{"formula": "orthorhombic KLaHf2O6", "sg": "Amm2, no. 38", "case": "at p = 5 GPa", "xc": "GGA-PBEsol", "computed lowest direct bandgap [eV]": 3.636}
{"formula": "trigonal InGaN2", "sg": "P-3m1, no. 164", "xc": "M05", "computed lowest direct bandgap [eV]": 2.395, "median energy of optical transitions [eV]": 7.664, "measured": "In0.5Ga0.5N (alloy, wurtzite, P63mc): band gap = 1.75 eV (film, 295 K, optical absorption)"}
{"formula": "trigonal MgHg5Te6", "sg": "P3m1, no. 156", "case": "[11-20] axis strained uniaxially by +1%", "xc": "M06-SX", "computed lowest direct bandgap [eV]": 0.379}
{"formula": "21H-SiC", "sg": "P3m1", "case": "+2% biaxial strain in the (0001) plane", "xc": "DD-r2SCANH", "computed lowest direct bandgap [eV]": 4.027, "measured": "unstrained SiC (cubic, F-43m): smallest direct gap = 6.0 eV (300 K)"}